First-principles data

We ran HSE06 on Pd<sub>2</sub>NiSi (Cmcm, No. 63) and found that its calculated energy band gap is 0.00 eV.
When Na<sub>2</sub>Sc<sub>2</sub>HfSe<sub>6</sub> (C2/m, No. 12) is calculated with HSE06, the calculated energy band gap is 1.88 eV.
When Ni3Pt (Cmmm) is calculated with HSE06, the calculated energy band gap is 0.00 eV.
When calcium iridate (R-3c, No. 167) is calculated with HSE06, the calculated energy band gap is 0.00 eV. In experiments on CaIrO3 (post-perovskite, Cmcm), the band gap is 0.34 eV (resistivity).
When C<sub>16</sub>H<sub>6</sub>N<sub>4</sub>O<sub>4</sub> (P2<sub>1</sub>, No. 4) is calculated with HSE06, the calculated energy band gap is 1.94 eV.
When Li2AgBiCl6 (R3) is calculated with HSE06, the calculated energy band gap is 4.22 eV.
When MnTaTe<sub>2</sub> (Cmce, No. 64) is calculated with HSE06, the calculated energy band gap is 0.00 eV.
When BaZn<sub>2</sub>Bi<sub>2</sub> (Pnma, No. 62) is calculated with HSE06, the calculated energy band gap is 0.00 eV.
When Ta<sub>4</sub>Pt<sub>3</sub>S<sub>16</sub> (C2/m, No. 12) is calculated with HSE06, the calculated energy band gap is 0.00 eV.
We ran HSE06 on Rb2LiTiSb2 (Ibam) and found that its calculated energy band gap is 1.46 eV.
We ran HSE06 on RaCrP<sub>2</sub>O<sub>7</sub> (P-1, No. 2) and found that its calculated energy band gap is 4.69 eV.
We ran HSE06 on CsHSO4 (P21/m) and found that its calculated energy band gap is 7.58 eV.